First-principles data

hexagonal H3O3Pr by PBE → V/N 9.9 Å³ per atom
orthorhombic ordered Ba0.5Sr0.5HfO3 (Imm2) by BLYP → E_f -3.71 eV/atom
AlAuSe2, two-dimensional (2D) nanosheet, under an in-plane biaxial strain of +1.5% by rSCAN (remark: doubtful) → CBM depth below vacuum 4.74 eV
tetragonal KO6Sc2Ta (P4mm) by r²SCAN → V/N 12.8 Å³ per atom
MgZnO2 (C2/m), +1% uniaxial strain along [010] by rigid-ion Morse (force field) → V/N 9.3 Å³ per atom
rock-salt LiCl (Fm-3m) by WC → V/N 16.4 Å³ per atom; vs expt.: volume 17.00 Å³/atom (diffraction)
rhombohedral ordered MgZr0.5Ti0.5S3 (R3), -3% [11-20] uniaxial strain by PBE → average lateral strain 0.968 %
vanadium pentoxide, two-dimensional (2D) nanosheet, uniaxial Δa/a0 = -1.5%, with a the shortest lattice vector by PBE → unit cell dimension a 3.530 angstrom, unit-cell edge length b 11.44 angstrom, mean nearest-neighbour distance 1.694 angstrom, vertical distance between the top and bottom atoms 4.407 angstrom, distance from vanadium to the closest atom in its first coordination shell 1.574 angstrom, distance from V to its farthest first-shell neighbor 1.574 angstrom